First-principles data

## Ba9Hg2Te9 in P4/mmm, tetragonal
r²SCAN+rVV10 results
net magnetization: 0.0 μ_B/atom

## θ-TaN in P-6m2, (10-10) surface
RPBE results
non-dissociative N2 adsorption energy with the RPBE functional: -1.73 eV

## OsSbSe in P21/c, monoclinic
r²SCAN+rVV10 results
compression modulus: 152 GPa

## Fe2CoGe in Cmcm, orthorhombic
r²SCAN results
volumetric mass density: 8.30 g/cc
formation energy ΔEcp relative to the most competing phases: 95 meV/atom
energy of cohesion: 4.53 eV/atom
total DOS at the Fermi energy: 0.60 per eV per atom

## SbSi2As9Te3Se3 in R3, rhombohedral, (0001) slab
r²SCAN results
γ_surf: 0.0 J m-2

## Cs2AgAu2 in Cmce, orthorhombic
r²SCAN+rVV10 results
net magnetization: 0.0 μ_B/atom

## ThN2 in C2/m, monoclinic
r²SCAN results
maximum magnetic moment on an individual atom: 0.28 μ_B
μ_0M_s: 0.00 T

## FePO4 in P-1
r²SCAN+U+rVV10 results
average volume per atom: 12 Å^3/atom
experimental value: FePO4 (P3121): volume 13.66 Å³/atom (293 K, diffraction)

## Mg3Pd2Te in I4/mmm, tetragonal
r²SCAN results
average volume per atom: 21 Å^3/atom

## Rb3VO4 in Pnma, orthorhombic, (011) slab
r²SCAN results
γ_surf: 0.3 J m-2

## chalcopyrite In0.5Ga0.5As
r²SCAN results
heat of formation: -0.4 eV/atom

## Cs2TiAs2 in Ibam, orthorhombic
the study of doping limits (r²SCAN+rVV10, against HSE06's band edges) results
n-type Fermi-level pinning position below the conduction band edge: -0.60 eV

## CuAlS2 in P3m1, trigonal, (11-20) slab
r²SCAN+rVV10 results
γ_surf: 0.6 J m-2

## BaLaSbO in P4/nmm, tetragonal
HSE results
calculated minimum direct band gap: 0.55 eV
calculated energy gap including spin-orbit interaction: 0.34 eV

## Cs2Zn2BeTe4 in Ibam
r²SCAN results
volumetric mass density: 5.04 g/cc
formation energy ΔEcp relative to the most competing phases: 8 meV/atom
energy of cohesion: 2.74 eV/atom

## YMo3O11 in P21, monoclinic
r²SCAN+U results
remark: the magnetic order is undecided
maximum magnetic moment on an individual atom: 0.83 μ_B
μ_0M_s: 0.05 T
energy of the lowest non-ferromagnetic order relative to the ferromagnetic state: 0.0 meV per magnetic atom

## BaSnSi5N8 in Pmn21, orthorhombic
HSE results
calculated Eg: 3.4 eV

## InS in P-3m1, trigonal
r²SCAN+rVV10 results
volumetric mass density: 4.63 g/cc
formation energy ΔEcp relative to the most competing phases: 20 meV/atom
energy of cohesion: 3.55 eV/atom
experimental value: InS (Pnnm): density 5.18 g/cm³

## YAM (Y4Al2O9)
HSEsol results
average volume per atom: 13 Å^3/atom
experimental value: volume 13.60 Å³/atom (293 K, diffraction)

## YZrWOs3 in P63mc, hexagonal, (11-20) slab
r²SCAN results
WF: 3.9 eV

## BiCuTe in P3m1, trigonal
r²SCAN+D4 results
average volume per atom: 24 Å^3/atom

## K2W3S4 in Pm-3m, cubic, (111) slab
r²SCAN results
γ_surf: 0.3 J m-2

## Ir2Cd3 in P4132, cubic
r²SCAN results
net magnetization: 0.0 μ_B/atom

## Li2YGe2 in I4/mmm, tetragonal
r²SCAN results
average volume per atom: 19 Å^3/atom

## WSeS in Pnnm
r²SCAN+rVV10 results
average volume per atom: 19 Å^3/atom

## Os3As2S4 in P21
r²SCAN results
volumetric mass density: 9.64 g/cc
formation energy ΔEcp relative to the most competing phases: 57 meV/atom
energy of cohesion: 5.06 eV/atom

## Sr2Hf3N5 in P21/m, monoclinic
r²SCAN results
modulus of rigidity (G): 121 GPa
Young's modulus of elasticity: 287 GPa

## Ti2Ir2Au2Al in Immm, orthorhombic
r²SCAN results
average volume per atom: 15 Å^3/atom

## LiPb3SiS4Br3 in P63, hexagonal, (10-10) slab
r²SCAN results
ionisation energy: 6.1 eV

## Ca2Hf7O16 in R-3, rhombohedral
HSE results
calculated minimum direct band gap: 6.01 eV
calculated energy gap including spin-orbit interaction: 5.98 eV

## YCu6O8 in Fm-3m, cubic
r²SCAN results
compression modulus: 144 GPa

## Y11Al23Ge2N36 in P1, triclinic
r²SCANh results
calculated Eg: 2.3 eV